{"formula": "KLaNb2O6", "sg": "P4/mmm", "xc": "MACE-MPA-0 (machine-learned potential)", "remark": "without LO-TO splitting", "highest zone-center phonon [cm⁻¹]": 559}
{"formula": "W2CrAlN2", "sg": "P4mm", "xc": "PBEsol", "calculated band gap [eV]": 0.00}
{"formula": "WS2", "sg": "P6_3/mmc", "case": "(0001) in-plane biaxial strain of -2%", "xc": "LDA", "calculated smallest direct gap [eV]": 2.191, "experiment": "WS2 (P63/mmc): smallest direct gap 1.97 eV (roughly, as the A exciton's energy, at an unstated temperature, by spectroscopic ellipsometry, on exfoliated multilayer flakes)"}
{"formula": "MoCoGe", "sg": "P-62m", "xc": "PET-OMat-S (machine-learned potential)", "remark": "without LO-TO splitting", "highest zone-center phonon [cm⁻¹]": 297}
{"formula": "MgZnO2", "sg": "R-3m", "case": "+1.5% axial strain in the [11-20] direction", "xc": "PBEsol+D3", "energy relative to the unstrained cell [meV/atom]": 1.641, "uniaxial stress, positive in tension [GPa]": 3.740}
{"formula": "ZrSi7C8", "sg": "P3m1", "xc": "r2SCAN", "hole mass (harmonic mean over directions) [m_e]": 0.332}
{"formula": "PbSb2O6-type CaSb2O6", "sg": "P-31m", "case": "+1.5% uniaxial strain along [1-100]", "xc": "PBEsol+D3(BJ)", "calculated smallest direct gap [eV]": 2.777}
{"formula": "PdSn4", "sg": "Ccce", "case": "-1% axial strain in the [001] direction", "xc": "PBEsol", "volume [Å³ per atom]": 23.5, "experiment": "unstrained PdSn4 (Ccce): volume 23.55 Å³/atom (diffraction)"}